Computed values

LaGeBi (space group Cmcm) | r2SCAN+rVV10 | formation energy per atom: -0.84 eV/atom
NbMnSi (space group P-62m), (11-21) surface | r2SCAN (remark: on the MnSi side of (11−21), nearest to Nb) | r²SCAN barrier height ΔE‡ for dissociating adsorbed H2: 0.03 eV | r2SCAN saddle-point energy for H2 dissociation: -0.59 eV
Fe4Co5 (space group I4/mmm) | r2SCAN | shear modulus: 121 GPa | modulus of elasticity: 302 GPa
(121)-oriented olivine-type Mg2GeSe4 surface | r2SCAN+rVV10 | surface energy: 0.53 J/m²
moganite (SiO2) (space group C2/c), start: r²SCAN | GW (G₀W₀@r2SCAN) | calculated energy band gap: 9.74 eV [measured: SiO2 (amorphous, fused silica): band gap = 8.9 eV]
(113)-oriented La2AgIn8 surface (space group P4/mmm) | r2SCAN | work function: 3.81 eV
MgBe7Sn8As16 (space group I-4) | r2SCANh | density: 5.11 g/cm^3 | signed distance to the hull of all other phases (positive above): 14 meV/atom
Ca5CdO6 (space group C2/m), (10-1) surface | r2SCAN | surface energy: 0.78 J/m²
K2Hg7 (space group P-3m1) | r2SCAN+rVV10 | density: 9.77 g/cm^3 | E_coh per atom: 1.02 eV/atom | DOS at the Fermi level: 0.321 per eV per atom
NZP (sodium dizirconium tris(phosphate)), (10-14) surface plane | r2SCAN | surface energy: 1.01 J/m²
1T-titanium(IV) telluride | vdW-DF-cx | atomic volume: 25.7 Å³/atom [measured: volume = 26.76 Å³/atom (diffraction)]
(20-1)-oriented Nb3C2 surface (space group C2/m) | r2SCAN | surface energy: 2.08 J/m²
TaWB2 (space group Amm2) | r2SCAN | bulk modulus B: 330 GPa [measured: Ta0.5W0.5B (alloy, Cmcm): bulk modulus = 337 GPa (radial X-ray diffraction in a diamond-anvil cell)]
HT-clinoenstatite magnesium metasilicate | DD-r2SCANH | calculated energy band gap: 8.89 eV [measured: MgSiO3 (enstatite, Pbca): band gap = 8.8 eV (300 K, normal-incidence specular reflectance)]
(310)-oriented FeCo4 surface (space group I4/m) | RPBE | RPBE ΔE_ads(*H): -0.43 eV | OH adsorption energy using the revised PBE functional of Hammer, Hansen and Nørskov: -0.45 eV | relative adsorption energy Ead(H) − Ead(OH) at the RPBE level: 0.02 eV
Sc4AsTe3 (space group Cmmm) | r2SCAN+rVV10 | density: 5.51 g/cm^3 | signed distance to the hull of all other phases (positive above): 49 meV/atom | E_coh per atom: 4.85 eV/atom | DOS at the Fermi level: 0.53 per eV per atom
1T-chromium diselenide | r2SCAN+rVV10 | barrier height for layer gliding: 5.55 meV/Å² | interlayer sliding barrier (at the harder gap if there are two): 5.55 meV/Å²
alpha-lead tin tetrafluoride | r2SCAN+rVV10 | formation energy per atom: -2.53 eV/atom
MnVO4 (space group Cmcm) | r2SCAN+U | shear modulus: 41 GPa | modulus of elasticity: 109 GPa
chalcopyrite-ordered Ga2SbAs | r2SCAN+rVV10 | shear modulus: 41 GPa | modulus of elasticity: 101 GPa
orthorhombic calcium metastannate, neutral V_O | r2SCAN | M_tot(with vacancy) − M_tot(pristine): 0.00 μB
Mg2SnGeP4 (space group I-4) | HSE06 | calculated energy band gap: 2.27 eV
BaNdCuTe3 (space group Cmcm), elements: metals | r2SCAN (remark: another defect is cheaper) | formation energy of the most stable exchange antisite pair: 1.38 eV
(131)-oriented Ti4MoCo surface (space group Cmmm), slab: large | r2SCAN | r²SCAN adsorption energy of N: -3.04 eV